DFT results

At the SevenNet-l3i5 (machine-learned potential) level, tetragonal Mg$_7$MnO$_8$ (P4/mmm, no. 123) shows a G$_{Hill}$ of 83.22 GPa, a VRH-averaged elastic modulus E of 201.5 GPa, an elastic constant C$_{11}$ of 205.5 GPa, an elastic constant C$_{12}$ of 76.62 GPa, an elastic constant C$_{13}$ of 71.40 GPa and an elastic constant C$_{33}$ of 194.8 GPa.

According to MACE-MPA-0 (machine-learned potential), tetragonal dimolybdenum nitride (I4$_1$/amd, no. 141) (under uniaxial strain of +2.4% in the [110] direction, other dimensions fixed) has an E$_{strained}$ − E$_{unstrained}$ of 9.165 meV per atom and a uniaxial normal stress (compression negative) of 9.616 GPa.

According to MACE-MPA-0 (machine-learned potential), monoclinic Sn$_3$Te$_4$ (C2/m, no. 12) (remark: doubtful) has a formation energy from the elements of -0.27 eV per atom.

According to DFT-r2SCAN, Nb2VN3 (Cm) has a lattice parameter a of 12.00 Å, a b lattice parameter of 2.915 Å, a lattice parameter c of 7.416 Å, a density of 7.719 g/cc, a nearest-neighbor distance averaged over all atoms of 2.132 Å and a conventional-cell β of 112.4 °.

At the CHGNet 0.3.0+D3(BJ) (machine-learned potential) level, hexagonal gallium(II) sulfide (+0.75% axial strain in the [11$\bar{2}$0] direction) shows a mean atomic volume of 20.7 Å3/atom. Measurements on unstrained GaS (P63/mmc) find a volume of 21.57 Å³/atom (diffraction).

According to rev-vdW-DF2, trigonal AlPGeS (P3m1, no. 156) has a CBM effective mass of 0.47 m_0.

At the DFT-r2SCAN level, orthorhombic Cu$_2$HgSnSe$_2$S$_2$ (Fmm2, no. 42) (-0.8% (001) biaxial strain) shows a mean atomic volume of 22.9 Å3/atom.

At the DFT-HSE06 level, orthorhombic NbV$_3$Mo$_2$Si$_2$ (Pmm2, no. 25) (+1% axial strain in the [010] direction) shows a theoretical VBM–CBM gap of 0.00 eV.

According to DFT (LDA), tetragonal PtNi$_3$ (I4/mmm, no. 139) (AFM, alternating (100) planes) has a near-Fermi-level density of states (DOS, window half-width ≈ 0.4 eV) of 2.095 states/eV per atom and a largest local magnetic moment (spin contribution) of 0.000 μ_B.

According to DFT-r2SCAN, monoclinic Li$_2$CuTaS$_4$ (Pc, no. 7) has an average distance from the Ta site to its 4 nearest neighbors of 2.287 Å.

At the DFT-PBEsol level, hexagonal zinc cyanamide (P6$_3$/mmc, no. 194) shows a mean atomic volume of 10.5 Å3/atom. Experiment gives ZnCN2 (I-42d) a volume of 13.16 Å³/atom (293 K, diffraction).

According to SevenNet-l3i5 (machine-learned potential), triclinic CaZn$_3$O$_4$ (P1, no. 1) has a mean atomic volume of 13.7 Å3/atom.

At the DFT-HSE06 level, monoclinic TiVRh (P2/c, no. 13) (+3% (001) biaxial strain, out-of-plane dimension fixed) shows a theoretical VBM–CBM gap of 0.00 eV.

At the DFT-r2SCAN level, monoclinic copper germanium sulfide (Cm, no. 8) (chemically ordered, Imm2) shows a lattice parameter a of 6.470 Å, a b lattice parameter of 11.10 Å, a lattice parameter c of 3.748 Å, a density of 4.477 g/cc and a nearest-neighbor distance averaged over all atoms of 2.246 Å. Experiment gives Cu2GeS3 (α, tetragonal) a density of 4.46 g/cm³ (experimental).

At the QSGW level, orthorhombic In$_2$O$_2$ClBr (Pmm2, no. 25) shows a theoretical VBM–CBM gap of 4.91 eV.

At the SCAN level, tetragonal barium bismuth tantalate (I4/mmm, no. 139) shows a mean atomic volume of 13.6 Å3/atom. In the lab, it shows a volume of 14.09 Å³/atom (diffraction).